{"formula": "O4SiSn", "sg": "P2", "case": "under biaxial strain of +2.4% in the (010) plane", "xc": "DFT (PBEsol)", "theoretical band-gap energy [eV]": 2.10}
{"formula": "Li2ScTa", "sg": "Pmm2", "case": "+1.5% uniaxial deformation along [100]", "xc": "DFT (PBEsol)", "average v_F [10⁵ m/s]": 3.236, "strain energy [meV/atom]": 0.818, "uniaxial stress (tension positive) [GPa]": 1.129}
{"formula": "Ge7Sn", "sg": "Pmn21", "xc": "PET-OMAD-S (machine-learned potential)", "V/N [Å³ per atom]": 24.2}
{"formula": "anti-Ruddlesden-Popper OSb2Sr4", "sg": "I4/mmm", "xc": "DFT (PBEsol)", "hole conductivity effective mass (directional harmonic mean) [m_e]": 0.260, "Hill shear modulus [GPa]": 29.77, "VRH Young's modulus [GPa]": 73.24, "stiffness matrix element C11 [GPa]": 95.05, "stiffness matrix element C12 [GPa]": 21.45}
{"formula": "AuBiFN", "sg": "P3m1", "xc": "rev-vdW-DF2", "hole conductivity effective mass (directional harmonic mean) [m_e]": 1.381}
{"formula": "hafnium zirconate", "sg": "Cmmm", "case": "under biaxial strain of +1% in the (001) plane", "xc": "GLLB-SC", "remark": "doubtful", "CBM effective mass [m_e]": 1.00}
{"formula": "Mo2O12TeW", "sg": "P4", "case": "-2.25% biaxial strain in (100), no Poisson relaxation", "xc": "DFT (PBEsol)", "strain energy [meV/atom]": 14.21, "mean biaxial stress (tension positive) [GPa]": -8.217}
{"formula": "C2NbV", "sg": "P-6m2", "case": "15 GPa", "xc": "DFT-LDA", "net magnetization [Bohr magnetons per atom]": 0.00}
{"formula": "GeO4Sn", "sg": "F-43m", "xc": "r2SCAN meta-GGA", "remark": "doubtful: it includes the strain energy of another functional's geometry", "formation energy from the elements [eV atom⁻¹]": -1.49}
{"formula": "CGe4Pb2Si3", "sg": "R3m", "case": "3 GPa", "xc": "DFT (PBEsol)", "volume change [%]": -4.298}
{"formula": "As2Co2Rb", "sg": "I4/mmm", "xc": "AM05", "DOS near E_F (about ±0.2 eV) [states/eV per atom]": 0.518}
{"formula": "SrZn2As2", "sg": "P-3m1", "xc": "DFT-LDA", "V/N [Å³ per atom]": 21.0}
{"formula": "lanthanum aluminum oxide", "sg": "I4/mcm", "case": "+3% uniaxial deformation along [001]", "experiment": "unstrained LaAlO3 (Pm-3m): volume = 11.08 Å³/atom (diffraction)", "xc": "RPBE", "V/N [Å³ per atom]": 11.5}
{"formula": "W2MoS3Se3", "sg": "Cm", "case": "-1.5% biaxial strain in the (001) plane", "xc": "PBE+D3(BJ)", "strain energy [meV/atom]": 7.185, "mean biaxial stress (tension positive) [GPa]": -4.039}
{"formula": "Ba4CaO15Zr5", "sg": "Cmmm", "case": "+2% uniaxial deformation along [001]", "xc": "PET-OMat-S (machine-learned potential)", "V/N [Å³ per atom]": 15.2}
{"formula": "silicon(IV) oxide", "sg": "Pna21", "case": "+3.6% [010] uniaxial strain, lateral dimensions fixed", "experiment": "unstrained SiO2 (amorphous, fused silica): band gap = 9.0 eV (298 K)", "xc": "DFT (PBEsol)", "theoretical band-gap energy [eV]": 5.61}
{"formula": "Zn3Pt3Si2", "sg": "Pmmm", "xc": "DFT (PBEsol)", "V/N [Å³ per atom]": 14.0}
{"formula": "Bi2Ge2Te5", "sg": "Cm", "case": "under biaxial strain of +0.8% in the (001) plane", "xc": "DFT (PBE)", "V/N [Å³ per atom]": 34.0}
{"formula": "BaClNSn", "sg": "R3m", "xc": "PW91", "hole conductivity effective mass (directional harmonic mean) [m_e]": 0.782}
{"formula": "CdMoO6Te", "case": "2D form, -1.5% in-plane uniaxial strain perpendicular to the shortest lattice vector", "xc": "r2SCAN meta-GGA", "electron affinity (EA) [eV]": 4.77}
{"formula": "bismuth selenide iodide", "sg": "Pnma", "xc": "r²SCAN+rVV10", "CBM effective mass [m_e]": 0.30}
{"formula": "delta-AuSn", "sg": "P63/mmc", "case": "+2% uniaxial deformation along [1-100]", "xc": "DFT (PBE)", "DOS near E_F (about ±0.2 eV) [states/eV per atom]": 0.333, "average v_F [10⁵ m/s]": 11.23, "strain energy [meV/atom]": 0.471, "uniaxial stress (tension positive) [GPa]": 0.476}
{"formula": "olivine-type beryllium aluminium oxide", "case": "strained +1.12% in shear between [001] and [100]", "xc": "DFT (PBE)", "CBM effective mass [m_e]": 0.42}
{"formula": "Li4Au2GaPb", "sg": "R3m", "xc": "DFT (PBE)", "DOS near E_F (about ±0.2 eV) [states/eV per atom]": 0.291}